DFT results

PBEsol predicts that a film with its surfaces parallel to the (110) planes of MgNbCo2 intermetallic (thickness t ≈ 9 Å) has a magnetic moment of 0.0 Bohr magnetons per atom.
r2SCAN predicts that the (001) facet of Fe4Pt3Pd2 intermetallic [#12] (t_film = 7.7 Å) has a magnetic moment of 1.7 Bohr magnetons per atom.
r2SCAN predicts that VGeO4(110) [#109] (t_film = 8.9 Å) has a magnetic moment of 0.2 Bohr magnetons per atom.
PBEsol gives MnPt4Co5 [P4/m] a magnetic moment of 1.3 Bohr magnetons per atom.
r2SCAN predicts that a (10-10) film of Mg2Eu (about 11 Å thick, with Sr for the outermost Eu) has a magnetic moment of 1.3 Bohr magnetons per atom.
r2SCAN predicts that the (100) facet of U2Ir2Sn intermetallic [#127] (t_film = 3.8 Å) has a magnetic moment of 0.9 Bohr magnetons per atom.
PBEsol gives the (100) facet of Pt2Pd2Ni5 intermetallic [#12] (t_film = 10.4 Å) a magnetic moment of 0.6 Bohr magnetons per atom.
r2SCAN+D3(BJ) predicts that a two-dimensional crystal of VOF2 [#44] (layer count 3) has a magnetic moment of 0.2 Bohr magnetons per atom.
r2SCAN gives ordered PuOI0.5Cl0.5 [#99] (remark: doubtful: the cell isn't fully relaxed) a magnetic moment of 1.7 Bohr magnetons per atom.
PBEsol predicts that the (110) facet of K2CuO2 (potassium copper oxide) [#139] (t_film = 10.9 Å) has a magnetic moment of 0.2 Bohr magnetons per atom.
TM predicts that Mn3Cr3Fe5Si5 (manganese chromium iron silicide) [#160] (remark: doubtful) has a magnetic moment of 0.2 Bohr magnetons per atom.
PBEsol predicts that the (10-10) surface of CrRu2 [P63/mmc] (14.2 Å film) has a magnetic moment of 0.1 Bohr magnetons per atom.
PBEsol+SOC predicts that the (010) surface of SrCuMnSe3 [P21/m] (3.9 Å film) has a magnetic moment of 0.7 Bohr magnetons per atom.
r2SCAN gives Sr2CuCrO3S(100) [#129] (t_film = 7.7 Å) a magnetic moment of 0.4 Bohr magnetons per atom.
rSCAN gives TiVIn intermetallic [#107] a magnetic moment of 0.6 Bohr magnetons per atom.
PBEsol predicts that clinopyroxene SrCoGe2O6(001) (t_film = 10.5 Å) has a magnetic moment of 0.3 Bohr magnetons per atom.
LDA predicts that NaLiReI6 (sodium lithium rhenium iodide) [#149] (remark: not the ground state) has a magnetic moment of 0.3 Bohr magnetons per atom.
PBEsol gives Co6Fe3AlIn2 intermetallic [#71] a magnetic moment of 1.3 Bohr magnetons per atom.
LDA+SOC predicts that NbMoCo4 intermetallic [#164] (remark: doubtful) has a magnetic moment of 0.0 Bohr magnetons per atom.
r2SCAN predicts that L12 CrPt3 [#221] has a magnetic moment of 0.8 Bohr magnetons per atom. As measured, it has a saturation moment per atom of 0.63 μB (spontaneous magnetization).
r2SCAN+rVV10 gives CaRuO3 [Pnma] a magnetic moment of 0.4 Bohr magnetons per atom.
GAM gives the (110) facet of Fe3Co2Ni3 intermetallic [#99] (t_film = 5.2 Å) a magnetic moment of 1.8 Bohr magnetons per atom.
r2SCAN predicts that the (110) facet of Rb2Co2NiS4 (rubidium cobalt nickel sulfide) [#69] (t_film = 9.8 Å) has a magnetic moment of 0.3 Bohr magnetons per atom.
r2SCAN-L gives VPt3S4Se4 [Pm] a magnetic moment of 0.1 Bohr magnetons per atom.
HSE06 predicts that the (11-20) facet of Co3AgCu2 intermetallic [#156] (t_film = 3.8 Å) has a magnetic moment of 1.0 Bohr magnetons per atom.
HSE06 predicts that Ba2VSe4 (barium vanadium selenide) [#11] has a magnetic moment of 0.1 Bohr magnetons per atom.
HSE06 predicts that Mg2TiAu3 intermetallic [#123] has a magnetic moment of 0.2 Bohr magnetons per atom.
PBEsol predicts that Fe3As [P63/mmc] has a magnetic moment of 1.5 Bohr magnetons per atom.
N12 predicts that the (100) facet of LiFeN (lithium iron nitride) [#31] (t_film = 5.7 Å) has a magnetic moment of 0.3 Bohr magnetons per atom.
WC gives the (010) facet of CoMnS3 (cobalt manganese sulfide) [#11] (t_film = 9.8 Å) (remark: doubtful) a magnetic moment of 0.2 Bohr magnetons per atom.
LDA predicts that the (11-20) surface of UPt [R-3m] (4.3 Å film) has a magnetic moment of 0.9 Bohr magnetons per atom.
HSE06 gives Cr2Ru4BeSn intermetallic [#123] a magnetic moment of 0.4 Bohr magnetons per atom.